First-principles data

formula, symmetry, system, method, remark, result, expt.
ordered In0.5Ga0.5S0.25Se0.75, Pm, "(001) in-plane biaxial strain of -3.6%, no out-of-plane cell relaxation", EV93, -, theoretical E_g 1.79 eV, -
CsRbH2Cl4, I422, -, DFT (LDA), doubtful, harmonic average of the effective mass of holes over crystal directions 1.506 m0, -
ordered Ga0.75Al0.25Te0.25Se0.75, P3m1, "(0001) in-plane biaxial strain of +1.5%, no out-of-plane cell relaxation", HSE06+D3, -, average nearest-neighbor distance ⟨d_NN⟩ 2.501 angstrom; d_min(Al–first shell) 2.486 angstrom; largest Al–ligand distance in the first coordination shell 2.617 angstrom, -
KGeP, P63mc, -, DFT (r2SCAN), -, formation energy -0.38 eV/atom, -
CaAgAs, P63mc, -, MS-PBEl, doubtful: this method may have relaxed the cell to another structure than the given one, average volume per atom 22.9 Å^3/atom, CaAgAs (P-62m): volume = 21.32 Å³/atom (diffraction)
Sn6S2PoTe3, C2/m, -, SCAN, -, spectral reflectance at 589 nm 69.18 %; RI at 589 nm 3.817; extinction coefficient k at 589 nm 5.132; RI at 193 nm 1.244; extinction coefficient k at 193 nm 1.413, -
Cd3SbI3, Pm, -, DFT-PBEsol, -, formation energy -0.48 eV/atom, -
Hf6PbAs2, P3, -, hybrid DFT (HSE06), -, theoretical E_g 0.00 eV, -
ordered Zr1.5Ti1.5TaN, Fmmm, -, r2SCAN+SOC, -, average DOS within approximately ±0.2 eV of the Fermi level 0.669 states/eV per atom, -
Nb4Mn, I4/m, -, DFT-PBEsol, without LO-TO splitting, highest optical phonon frequency at Γ 257 cm-1, -
MnIrCoAl, P4/nmm, -, DFT (r2SCAN), -, average volume per atom 12.9 Å^3/atom, -
V2GaC, R-3m, -, hybrid DFT (HSE06), -, average DOS within approximately ±0.2 eV of the Fermi level 0.426 states/eV per atom; mean carrier speed at the Fermi energy 4.383 10⁵ m/s, -